Calculated properties

CuNi9V2 in P4/mmm was studied in r2SCAN meta-GGA, where its magnetization M equals 0.04 μ_B/atom.

CaF8LiPa in I-4 was studied in r2SCAN meta-GGA, where its magnetization M equals 0.00 μ_B/atom.

S6Sn5 in P-1 was studied in r2SCAN meta-GGA, where its magnetization M equals 0.00 μ_B/atom.

Within HSE06 hybrid DFT, Hf2N4Zr in Cmcm is found to have a magnetization M of 0.00 μ_B/atom.

Within r2SCAN meta-GGA, Mg4TeS3 in Pm-3m is found to have a magnetization M of 0.00 μ_B/atom.

Within r2SCAN meta-GGA, Ca2LiSi2 in C2/m is found to have a magnetization M of 0.00 μ_B/atom.

BaO6W2 in C2/m was studied in HSE06 hybrid DFT, where its magnetization M equals 0.00 μ_B/atom.

Cu3GeTe4 in I-42m was studied in r2SCAN+rVV10, where its magnetization M equals 0.00 μ_B/atom.

CaZn2 in P6_3/mmc was studied in DFT (PBEsol), where its magnetization M equals 0.00 μ_B/atom.

Within r2SCAN meta-GGA, CoPS in Pbca is found to have a magnetization M of 0.00 μ_B/atom.

L12 AuCu3 in Pm-3m was studied in r2SCAN meta-GGA, where its magnetization M equals 0.00 μ_B/atom.

Ca2Pb in Pnma was studied in r2SCAN meta-GGA, where its magnetization M equals 0.00 μ_B/atom.

BiTeTh in P4/nmm was studied in r2SCAN+rVV10, where its magnetization M equals 0.00 μ_B/atom.

CdO4S in F-43m was studied in r2SCAN meta-GGA, where its magnetization M equals 0.00 μ_B/atom.

Within HSE06 hybrid DFT, Ba13Nb14O42 in P-1 is found to have a magnetization M of 0.06 μ_B/atom.

AgGaTe2 in I-42d was studied in r2SCAN meta-GGA, where its magnetization M equals 0.00 μ_B/atom.

Fe2GaMn in I4/mmm was studied in r2SCAN meta-GGA (remark: the magnetic order is undecided), where its magnetization M equals 2.26 μ_B/atom.

Within r2SCAN+U, CrGaNiO4 in P4_122 is found to have a magnetization M of 0.00 μ_B/atom.

HfMnP in Pnma was studied in r2SCAN meta-GGA, where its magnetization M equals 0.69 μ_B/atom. Experimentally, it has a saturation moment per atom of 0.6667 μB (orthorhombic TiNiSi-type, 2 K, magnetometry).

Ge3Ti2 in Cmce was studied in r2SCAN meta-GGA, where its magnetization M equals 0.00 μ_B/atom.

Within HSE06 hybrid DFT, GeHf3O8 in I-42m is found to have a magnetization M of 0.00 μ_B/atom.

La3O6Sc in Ia-3 was studied in r2SCAN meta-GGA, where its magnetization M equals 0.00 μ_B/atom.

Within r2SCAN meta-GGA, orthorhombic PW is found to have a magnetization M of 0.00 μ_B/atom.

O6Pb4Ti in Cc was studied in r2SCAN+rVV10, where its magnetization M equals 0.00 μ_B/atom.